Calculated properties

vdW-DF gives monoclinic NiP₂O₆ in No. 12 a largest spin moment on one atom of 1.626 μB. r2SCAN gives monoclinic AlNbO₄ (aluminum niobium oxide) in No. 13 ((100) biaxial strain, ε = -1%) a longest distance from O to its first shell of neighbours of 2.153 Å and a strain normal to the (100) plane of 0.919 %. HSE06 gives tetragonal RuNi₃Si₂ (ruthenium nickel silicide) in No. 99 a computed band gap of 0.0 eV. MACE-MPA-0 (machine-learned potential) predicts that orthorhombic CrRh₂ intermetallic in No. 71 (remark: not the ground state; without LO-TO splitting) has a highest zone-center phonon frequency of 200 cm⁻¹. r2SCAN gives rhombohedral ordered In₀.₆Al₀.₄As in No. 160 a formation energy of -0.5 eV per atom. PET-MAD-S 1.6 (machine-learned potential) predicts that rhombohedral CaSrNBr in No. 160 has an elastic constant C44 of 32.90 GPa, a Poisson's ratio (Hill average) of 0.220, a longitudinal speed of sound in a polycrystal of 4.931 km/s, a transverse speed of sound in a polycrystal of 2.956 km/s and an elastic Debye temperature of 345.1 K. HSE06+D3 gives ZrN2O6F2 in P-3m1 a lowest optical phonon at the zone centre (negative if imaginary) of -102.0 cm⁻¹. BEEF-vdW gives rhombohedral SrCaPt₃Zn intermetallic in No. 160 a formation energy of -0.8 eV per atom. r²SCAN+SOC predicts that orthorhombic WMoRu₅Ag intermetallic in No. 38 has a density of states within about 0.2 eV of the Fermi level of 0.742 states/eV per atom. r²SCAN+D3(BJ) gives rhombohedral TaS₂ (tantalum sulfide) in No. 166 (under uniaxial strain of -2.4% in the [11̄00] direction) (remark: without LO-TO splitting) a highest zone-center phonon frequency of 386 cm⁻¹. Experiment gives unstrained TaS2 (2H, P63/mmc) a highest zone-centre phonon of 400 cm⁻¹ (Raman spectroscopy). r2SCAN predicts that tetragonal ordered Mg₀.₂₅Cd₀.₂₅Zn₀.₅S in No. 121 (+1.5% strain along [110], no Poisson relaxation) has a static dielectric constant of 8. HSE06 gives rhombohedral NiPtF₆ (nickel platinum fluoride) in No. 148 a lattice constant a of 5.054 Å, a lattice constant c of 13.62 Å, a density of 6.084 g/cm³, a mean distance to the nearest neighbour of 1.942 Å, a shortest distance from Pt to its first shell of neighbours of 1.933 Å and a longest distance from Pt to its first shell of neighbours of 1.933 Å. As measured, NiPtF6 (R-3) has a = 4.94, c = 13.69 Å (LiSbF6 type, powder) and a density of 6.35 g/cm³ (LiSbF6 type, powder). r2SCAN gives monoclinic SrAsH in No. 11 a hole mass (harmonic mean over directions) of 0.294 m_e. r²SCAN+SOC predicts that orthorhombic Ta₄RhCu intermetallic in No. 65 has a volume of 16 Å³ per atom. PBEsol gives orthorhombic ordered Ga₀.₇₅Al₀.₂₅P₀.₅As₀.₅ in No. 42 (remark: doubtful) a static dielectric constant of 13. PBEsol gives orthorhombic Al₂B₃As₃Sb₂ in No. 44 (at 4 gigapascals) a volume of 18 Å³ per atom.